Ga2 Zr3 in P4/mbm
functional: RPBE
average DOS within approximately ±0.2 eV of the Fermi level: 1.109 states/eV per atom

Cr3 N4 V1 in Pmmm
functional: PET-OMat-S (machine-learned potential)
remark: not the ground state
volume: 9 Å³ per atom

Mg5 Se6 Zn1 in Cmmm
functional: PBEsol+D3
volume: 20 Å³ per atom

CsI in Fm-3m, +1.5% biaxial strain in the (001) plane
functional: LAK
volume: 60 Å³ per atom
experimental value: unstrained CsI (Pm-3m): volume = 47.62 Å³/atom (diffraction)

LiInAuSn in F-43m
functional: LDA
volume: 19 Å³ per atom

LiPtAuGa in F-43m
functional: GGA-PBE
softest optical mode frequency at q = 0 (negative if unstable): 112.6 1/cm

O3 Pb1 Zr1 in P4mm, (100) biaxial strain, ε∥ = +3.6%, ε⊥ = 0
functional: SevenNet-0+D3(BJ) (machine-learned potential)
E_strain: 28.79 meV atom⁻¹
average of the two in-plane principal stresses (tension taken as positive): 7.576 GPa

Co1 S3 Y1 in Pm-3m
functional: r²SCAN
remark: doubtful
spin polarisation near the Fermi level: -57.54 %
largest single-site spin moment (m_max): 1.245 μ_B

ordered AlAs0.5Sb0.5 in P-4m2
functional: GGA-PBEsol
softest optical mode frequency at q = 0 (negative if unstable): 73.58 1/cm

B1 C2 N1 in P222_1, +2% uniaxial strain parallel to [001]
functional: LDA
E_strain: 5.713 meV atom⁻¹
uniaxial stress (tension positive): 17.27 GPa

As1 Nb1 O5 in P4/nmm
functional: HSE06@PBE
computed Eg (direct): 5.463 eV

As1 Ba1 In1 in P3m1, at the lattice parameters of SrInAs
functional: GGA-PBE
computed VBM–CBM gap: 0.2 eV

Cd4 S1 Se2 Te1 in Pm
functional: r²SCAN
lattice parameter a: 7.132 Å
lattice constant b: 4.369 Å
unit-cell parameter c: 7.571 Å
mass density: 5.401 g/cm^3
average distance from each atom to its closest neighbor: 2.625 Å
lattice angle β of the conventional cell: 90.00 deg

Al4 Ni1 Pt3 in R3, biaxially strained by +1% in the (0001) plane
functional: EAM (force field)
volume: 15 Å³ per atom

C1 Pb1 Y3 in Pm-3m
functional: SCAN
B0: 83 GPa

Au2 In3 Pd1 Sn6 in Cm
functional: GGA-PBEsol
E_f: -0.1 eV atom⁻¹

ceria (CeO2)
functional: LDA
remark: without LO-TO splitting
maximum zone-center phonon frequency (no LO-TO splitting): 446 1/cm
experimental value: highest zone-centre phonon = 465 cm⁻¹ (fluorite)

TaSiC2 in P3m1, +0.5% biaxial strain in the (0001) plane
functional: GGA-PBE
remark: doubtful
average DOS within approximately ±0.4 eV of the Fermi level: 0.190 states/eV per atom

S4 Sb1 Ta1 in P3m1
functional: PBE+D3(BJ)
average DOS within approximately ±0.2 eV of the Fermi level: 0.544 states/eV per atom

Ga2AlSbAs2 in Cm, -2% biaxial strain in the (001) plane
functional: r²SCAN
lattice parameter a: 13.39 Å
lattice constant b: 4.041 Å
unit-cell parameter c: 5.897 Å
mass density: 5.026 g/cm^3
average distance from each atom to its closest neighbor: 2.465 Å
minimum first-shell distance around Al: 2.433 Å

Hf1 O1 S1 Zr1 in P3m1
functional: HSE
computed VBM–CBM gap: 0.0 eV

Li4SbVO6 in C2
functional: MACE-MPA-0 (machine-learned potential)
volume: 10 Å³ per atom

ordered HfS1.5Se0.5, 2D slab
functional: GGA-PBEsol
VBM depth below vacuum: 5.9 eV

scheelite-type CaSeO4
functional: r²SCAN
computed Eg (direct): 4.511 eV